Simulation summary

compound & space group & functional & result & measured \\
\hline
LaOsSi$_{3}$ & I4mm, no. 107 & DFT-PBEsol & volume 18 Å³/atom & - \\
Ge3S2Se & C2/c & r2SCAN+rVV10 & energy of formation -0.2 eV/atom & - \\
Zn$_{4}$TeSe$_{3}$ & Pm$\bar{3}$m, no. 221 & AM05 & calculated band gap 0.0 eV & - \\
calcium metasilicate & P2$_{1}$2$_{1}$2$_{1}$, no. 19 & DFT-r2SCAN & volume 13 Å³/atom & CaSiO3 (P-1): volume 13.23 Å³/atom (diffraction) \\